DFT results

Sc$_3$SeS$_2$ (100) surface (space group Immm, no. 71), slab thickness = 3.7 Å; HSE06; computed band-gap energy: 0.00 eV
SrZnSn2 (space group P21/m), (010) surface, 4.5 Å film; r²SCAN; computed band-gap energy: 0.00 eV
Al$_2$Si$_2$O$_7$ (010) surface (space group P2$_1$/c, no. 14), slab thickness = 4.7 Å; HSE06; computed band-gap energy: 5.70 eV
Au$_3$In$_2$Sn (010) surface (space group P2$_1$/m, no. 11), slab thickness = 5.8 Å; HSE03; computed band-gap energy: 0.00 eV
NaAsS$_2$ (001) surface (space group C2/c, no. 15), slab thickness = 13.7 Å; HSE06; computed band-gap energy: 1.95 eV [observed: bulk NaAsS2 (P21/c): band gap = 2.23 eV]
ZrGe2 (space group P21/m); r²SCAN; computed band-gap energy: 0.00 eV [observed: ZrGe2 (oC12 (ZrSi2), Cmcm): band gap = 0 eV (a metal, no gap)]
InGaN2 (space group Pmc21), (010) surface, 11.6 Å film; HSE12; computed band-gap energy: 1.86 eV [observed: In0.5Ga0.5N (alloy, wurtzite, P63mc): band gap = 1.75 eV (film, 295 K, optical absorption)]
LaBiO$_2$Te (space group Fmm2, no. 42); HSE06; computed band-gap energy: 1.42 eV
HfZrBi (100) surface (space group Pnma, no. 62), slab thickness = 11.2 Å; HSE06; computed band-gap energy: 0.00 eV
Zr$_2$AlSi$_2$ (100) surface (space group Immm, no. 71), slab thickness = 3.9 Å; HSE06; computed band-gap energy: 0.00 eV
NiSnSb2 (space group P3m1), (11-20) surface, 4.1 Å film; mBEEF; computed band-gap energy: 0.00 eV
Zr$_2$Ta$_2$MoC$_5$ (010) surface (space group Imm2, no. 44), slab thickness = 6.8 Å; HISS; computed band-gap energy: 0.00 eV
Sc$_5$GaN$_6$ (space group C2/m, no. 12); HSE06; computed band-gap energy: 1.50 eV
Zr$_3$Ir$_2$PdAl$_3$, film, in (10$\bar{1}$0) orientation,, ~12 Å thick, indexed on the ordered crystal's axes, outermost Zr replaced by Ta; r²SCAN; computed band-gap energy: 0.00 eV
ScPt2Si (space group Cmcm); HSE06; computed band-gap energy: 0.00 eV
RuC$_2$ (space group Pmmn, no. 59); vdW-DF3-opt1; computed band-gap energy: 0.00 eV